When the indium tungsten oxide InWO$_{4}$ (space group Cmmm) is calculated with HSE06, the calculated least direct gap is 2.12 eV, the density is 8.35 g/cm³ and the energy above competing phases is 66 meV/atom.

We ran HSE06 on the potassium copper vanadium sulfide KCu$_{2}$VS$_{4}$ (space group Ama2) and found that its calculated least direct gap is 2.23 eV, its density is 3.12 g/cm³ and its energy above competing phases is 0 meV/atom.

When GeLi$_{2}$MgTe$_{4}$ (space group I$\bar{4}$2m) is calculated with HSE06, the calculated least direct gap is 1.81 eV and the calculated band gap with spin-orbit coupling is 1.40 eV.

When the copper zirconium chloride Cu$_{2}$ZrCl$_{6}$ (space group P1) is calculated with HSE06, the calculated least direct gap is 2.98 eV.

We ran HSE06 on Cu5O2(AsO4)2 (space group P-1) and found that its calculated least direct gap is 3.40 eV, its density is 5.16 g/cm³ and its energy above competing phases is 3 meV/atom.

Measurements on MgZn3Te4 (alloy, F-43m) find a band gap of 2.4 eV (UV-vis-NIR transmittance). We ran HSE06 on the magnesium zinc telluride MgZn$_{3}$Te$_{4}$ (space group I$\bar{4}$2m) and found that its calculated least direct gap is 2.46 eV.

We ran HSE06 on In$_{2}$S$_{2}$Se$_{2}$Sr (space group Fddd) and found that its calculated least direct gap is 2.87 eV and its calculated band gap with spin-orbit coupling is 2.78 eV.

When Ca4ZrN4 (space group P-1) is calculated with HSE06, the calculated least direct gap is 2.27 eV.

We ran HSE06 on B$_{2}$Lu$_{2}$Na$_{2}$O$_{10}$Te (space group P2$_{1}$/c) and found that its calculated least direct gap is 5.10 eV.

When In$_{2}$SSe (space group R3m) is calculated with HSE06, the calculated least direct gap is 1.37 eV and the calculated band gap with spin-orbit coupling is 1.35 eV.

When CoGe$_{2}$MgO$_{6}$ (space group C2/c) is calculated with HSE06, the calculated least direct gap is 3.27 eV.

When CaZn2F6 (space group P-31m) is calculated with HSE06, the calculated least direct gap is 7.59 eV.

Measurements on GeS (Pnma) find a smallest direct gap of 1.7 eV (single crystal, 20 K, photoreflectance). We ran optB88-vdW on orthorhombic GeS and found that its calculated least direct gap is 1.31 eV.

We ran HSE06 on PbSeSnTe (space group R3m) and found that its calculated least direct gap is 0.43 eV and its calculated band gap with spin-orbit coupling is 0.00 eV.

We ran r²SCAN on CuHg2AlS4 (space group I-4) and found that its calculated least direct gap is 0.50 eV.

We ran HSE06 on As$_{3}$Ga$_{5}$Te$_{3}$ (space group Pmm2) and found that its calculated least direct gap is 0.43 eV and its calculated band gap with spin-orbit coupling is 0.38 eV.

As measured, BiZn2VO6 (phase not stated) has a band gap of 2.4 eV. As measured, BiZn2VO6 (P-1) has a band gap of 2.4 eV (powder, diffuse reflectance). We ran HSE06 on the bismuth zinc vanadium oxide BiZn$_{2}$VO$_{6}$ (space group Pnma) and found that its calculated least direct gap is 4.26 eV and its calculated band gap with spin-orbit coupling is 3.89 eV.

When wurtzite-derived Mg$_{2}$N$_{3}$P is calculated with HSE06, the calculated least direct gap is 5.80 eV, the density is 3.13 g/cm³ and the energy above competing phases is -243 meV/atom.

We ran HSE06 on GaGeO3 (space group P-31m) and found that its calculated least direct gap is 4.03 eV and its calculated band gap with spin-orbit coupling is 3.93 eV.

When Mg2SnO4 (space group P4122) is calculated with HSE06, the calculated least direct gap is 4.86 eV and the calculated band gap with spin-orbit coupling is 4.75 eV.

When Bi$_{2}$O$_{9}$Se$_{3}$ (space group P2$_{1}$/c) is calculated with HSE06, the calculated least direct gap is 4.87 eV, the calculated band gap with spin-orbit coupling is 4.00 eV, the density is 5.81 g/cm³ and the energy above competing phases is -46 meV/atom.

We ran HSE06 on Ca2Zr3O8 (space group C2/m) and found that its calculated least direct gap is 5.51 eV.

We ran r2SCANh on Ba$_{3}$BiO$_{8}$Sb (space group R3m) (treated as non-magnetic) and found that its calculated least direct gap is 3.13 eV and its density is 6.19 g/cm³.

When InO$_{3}$Sb (space group R$\bar{3}$) is calculated with HSE06, the calculated least direct gap is 1.50 eV.

We ran r2SCAN+U+rVV10 on Br$_{8}$Mn$_{7}$O$_{18}$Sb$_{10}$ (space group P$\bar{1}$) and found that its calculated least direct gap is 2.29 eV.

Experiment gives NiP2 (C2/c) an optical gap of 0.73 eV (300 K, direct). We ran HSE06 on monoclinic NiP$_{2}$ and found that its calculated least direct gap is 1.44 eV.

We ran HSE06 on ZrTe4 (space group P21/m) and found that its calculated least direct gap is 0.71 eV and its calculated band gap with spin-orbit coupling is 0.47 eV.

We ran HSE06 on ZrSn4O10 (space group P-1) and found that its calculated least direct gap is 3.69 eV, its calculated band gap with spin-orbit coupling is 3.69 eV, its density is 6.60 g/cm³ and its energy above competing phases is 26 meV/atom.

When ZnIn2GeN4 (space group Pc) is calculated with HSE06, the calculated least direct gap is 1.66 eV.

We ran HSE06 on the rubidium copper oxide Rb$_{3}$CuO$_{2}$ (space group P2$_{1}$/c) and found that its calculated least direct gap is 3.06 eV and its calculated band gap with spin-orbit coupling is 3.05 eV.

When YCoB5O10 (space group P21/c) is calculated with r2SCAN+U, the calculated least direct gap is 3.93 eV and the calculated band gap with spin-orbit coupling is 3.93 eV.

We ran HSE06 on the sodium zinc vanadium oxide Na$_{2}$ZnV$_{2}$O$_{7}$ (space group P$\bar{4}$2$_{1}$m) and found that its calculated least direct gap is 4.90 eV.